Computed values

LDA run on Cs2SiS3 [C2/m] finished: volume = 30.4 Å³/atom
PBEsol+D3(BJ) run on SrN₃I [#11] finished: volume = 19.0 Å³/atom
r²SCAN+D3(BJ)-ATM run on PdAg₅ [#65], +0.8% isotropic strain within the (100) plane finished: volume = 16.7 Å³/atom
PBEsol run on Sr2Pd [I4/mmm] finished: volume = 33.0 Å³/atom
MACE-MPA-0 (machine-learned potential) run on Tl3NbO4 [Imm2], at 4 GPa finished: volume = 20.3 Å³/atom
PBEsol run on ordered Ta₀.₂₅Nb₀.₇₅N [#35] finished: volume = 10.7 Å³/atom
r²SCAN-L run on NbN [#160] finished: volume = 10.9 Å³/atom; vs experiment: NbN (Fm-3m): volume = 10.52 Å³/atom (diffraction)
WC run on LiYS₂ [#164] finished: volume = 20.1 Å³/atom
r2SCAN run on Cs₂Al₂Se₃S [#6] finished: volume = 37.6 Å³/atom
r2SCAN run on WC-type ZrSe [P-6m2] finished: volume = 20.1 Å³/atom
PET-MAD-S 1.6 (machine-learned potential) run on Cs2SI4Br2 [I4/mmm] finished: volume = 39.7 Å³/atom
PBEsol run on In5AlP3As3 [P3m1] finished: volume = 25.8 Å³/atom
PBEsol run on CuZnHgBS₄ [#82] finished: volume = 17.4 Å³/atom
SG4 run on BaMg2Cu2 [I4/mmm], +1.5% uniaxial strain along [001] finished: volume = 22.9 Å³/atom
PBEsol run on Sn₅GeSi₃C [#8], under an applied pressure of 0.5 GPa finished: volume = 24.4 Å³/atom
SevenNet-l3i5 (machine-learned potential) run on triclinic RuP₄ finished: volume = 15.8 Å³/atom; vs experiment: volume = 15.44 Å³/atom (diffraction)
PET-OMAD-S (machine-learned potential) run on Ca2HgNP [P4/mmm] finished: volume = 19.3 Å³/atom
HSE06 run on CaHfNi₂ [#123] finished: volume = 18.2 Å³/atom
PET-OMAD-S+D3(BJ) (machine-learned potential) run on NaPt2S3 [R-3m] finished: volume = 18.7 Å³/atom
r²SCAN+SOC run on ordered CdS₀.₂₅Te₀.₇₅ [#8] finished: volume = 32.5 Å³/atom
PBEsol run on SrSb [#194] finished: volume = 36.1 Å³/atom
optB86b-vdW run on Zr₃Ru [#71] finished: volume = 19.7 Å³/atom
PBEsol run on Sc₂Se₂Te [#71] finished: volume = 25.8 Å³/atom
AM05 run on B11 TiAg [#129] finished: volume = 16.6 Å³/atom; vs experiment: TiAg (P4/mmm): volume = 17.17 Å³/atom (diffraction)